Calculated properties

Within PBE, Ba2Cu2PSb in P-6m2 (+3% biaxial strain in the (0001) plane, other dimensions held) (remark: doubtful) is found to have an electronic density of states near the Fermi level (within about 0.2 eV) of 0.175 states/eV per atom.

Within TPSS, Mn3Fe3Sn2N2 in #115 (remark: doubtful) is found to have an electronic density of states near the Fermi level (within about 0.2 eV) of 0.757 states/eV per atom, a degree of spin polarisation around EF of -30.43 % and a largest atomic spin magnetic moment of 2.539 μB.

Fe3CoPd3 in #8 (on the lattice of Fe3CoNi3) was studied in LDA, where its electronic density of states near the Fermi level (within about 0.2 eV) equals 1.420 states/eV per atom, its degree of spin polarisation around EF equals 11.11 % and its largest atomic spin magnetic moment equals 2.187 μB.

GdLaRu4Si4 in #65 (+1% biaxial strain in the (010) plane) was studied in revPBE, where its electronic density of states near the Fermi level (within about 0.2 eV) equals 0.485 states/eV per atom, its degree of spin polarisation around EF equals -1.57 % and its largest atomic spin magnetic moment equals 7.125 μB.

Within PBE, TiVZn6 in #123 (+1% uniaxial strain along [110]) is found to have an electronic density of states near the Fermi level (within about 0.2 eV) of 0.668 states/eV per atom, a strain energy per atom of 0.604 meV atom⁻¹ and a σ_uniaxial (tensile > 0) of 1.320 GPa.

Within revPBE, CdGeBi4P2 in P-6m2 (at 3 GPa) (remark: doubtful) is found to have an electronic density of states near the Fermi level (within about 0.2 eV) of 0.411 states/eV per atom.

Within PBE, Si4C in #12 (at 6 GPa) is found to have an electronic density of states near the Fermi level (within about 0.2 eV) of 0.084 states/eV per atom.

Ta2Si in #164 was studied in r²SCAN, where its electronic density of states near the Fermi level (within about 0.2 eV) equals 0.358 states/eV per atom and its mean carrier speed at the Fermi energy equals 4.973 10⁵ m/s.

AgCuS2 in #14 (+2.4% biaxial strain in the (001) plane, other dimensions held) was studied in PBE, where its electronic density of states near the Fermi level (within about 0.2 eV) equals 0.409 states/eV per atom, its strain energy per atom equals 7.838 meV atom⁻¹ and its mean in-plane normal stress in the tension-positive convention equals 2.582 GPa.

CoAuAl3 in P3m1 (-2% uniaxial strain along [0001]) was studied in LDA, where its electronic density of states near the Fermi level (within about 0.2 eV) equals 0.235 states/eV per atom, its strain energy per atom equals 5.118 meV atom⁻¹ and its σ_uniaxial (tensile > 0) equals -5.574 GPa.

Within PBEsol, Cr in Im-3m is found to have an electronic density of states near the Fermi level (within about 0.2 eV) of 0.687 states/eV per atom, a mean carrier speed at the Fermi energy of 5.375 10⁵ m/s, an unscreened plasma energy averaged over polarisation directions of 7.283 eV and a ⟨ρλ⟩ (orientational average) of 5.775 10⁻¹⁶ Ω m².

bcc Ag was studied in rev-vdW-DF2, where its electronic density of states near the Fermi level (within about 0.2 eV) equals 0.282 states/eV per atom and its mean carrier speed at the Fermi energy equals 13.91 10⁵ m/s.

Within PBEsol, WNbC in #156 is found to have an electronic density of states near the Fermi level (within about 0.2 eV) of 0.355 states/eV per atom, a mean carrier speed at the Fermi energy of 6.379 10⁵ m/s, an unscreened plasma energy averaged over polarisation directions of 5.679 eV, an ab-plane unscreened plasma frequency of 5.462 eV, an intraband plasma energy for polarisation parallel to the c axis of 6.091 eV and a ⟨ρλ⟩ (orientational average) of 10.61 10⁻¹⁶ Ω m².

Within r²SCAN, PtCoO2 in #166 (-4.5% uniaxial strain along [11-20], other dimensions held) is found to have an electronic density of states near the Fermi level (within about 0.2 eV) of 0.132 states/eV per atom and a σ_uniaxial (tensile > 0) of -20.66 GPa.

orthorhombic PtGe was studied in TPSS, where its electronic density of states near the Fermi level (within about 0.2 eV) equals 0.241 states/eV per atom.

When CoSi2 (Fm-3m) is measured, the Young's modulus is 160 GPa, the C11 is 225 GPa (single crystal, 298 K, ultrasonic) and the C12 is 138 GPa (single crystal, 298 K, ultrasonic). fluorite-type CoSi2 in #225 was studied in PBE, where its electronic density of states near the Fermi level (within about 0.2 eV) equals 0.350 states/eV per atom, its mean carrier speed at the Fermi energy equals 7.363 10⁵ m/s, its Hill shear modulus equals 66.18 GPa, its VRH Young's modulus equals 176.8 GPa, its c11 equals 238.0 GPa and its c12 equals 149.5 GPa.

NbWS3Te in #156 (+0.8% biaxial strain in the (0001) plane) was studied in PBE+D3(BJ), where its electronic density of states near the Fermi level (within about 0.2 eV) equals 0.471 states/eV per atom, its strain energy per atom equals 1.655 meV atom⁻¹ and its mean in-plane normal stress in the tension-positive convention equals 1.828 GPa.

Within LDA, Na3Bi2 in #15 (-1.2% uniaxial strain along [100]) (remark: doubtful) is found to have an electronic density of states near the Fermi level (within about 0.2 eV) of 0.273 states/eV per atom.

Within MS2, LiAg2P in #225 is found to have an electronic density of states near the Fermi level (within about 0.2 eV) of 0.112 states/eV per atom.

WCu in P4/nmm (+1.6% biaxial strain in the (100) plane, other dimensions held) was studied in PBEsol, where its electronic density of states near the Fermi level (within about 0.2 eV) equals 0.572 states/eV per atom, its mean carrier speed at the Fermi energy equals 3.819 10⁵ m/s, its strain energy per atom equals 10.05 meV atom⁻¹ and its mean in-plane normal stress in the tension-positive convention equals 7.191 GPa.

Within r²SCAN, half-Heusler NbCoSb (+1.6% biaxial strain in the (001) plane) (remark: doubtful: the average over energy may be far from the value at the Fermi level itself, and can even change the other way) is found to have an electronic density of states near the Fermi level (within about 0.2 eV) of 1.460 states/eV per atom.

PbZnSeTe in #69 (at 2 GPa) was studied in PBE, where its electronic density of states near the Fermi level (within about 0.2 eV) equals 0.426 states/eV per atom.

In experiments on Co (cubic close-packed (fcc), nanocrystalline, Fm-3m), the ordered moment is 1.8 μB (film, 21.6 nm, for Co, 300 K, SQUID magnetometry). fcc Co was studied in rSCAN, where its electronic density of states near the Fermi level (within about 0.2 eV) equals 0.688 states/eV per atom, its mean carrier speed at the Fermi energy equals 5.282 10⁵ m/s, its degree of spin polarisation around EF equals -62.60 % and its largest atomic spin magnetic moment equals 1.962 μB.

Within PBE, AgGeN in #186 (remark: doubtful) is found to have an electronic density of states near the Fermi level (within about 0.2 eV) of 0.046 states/eV per atom.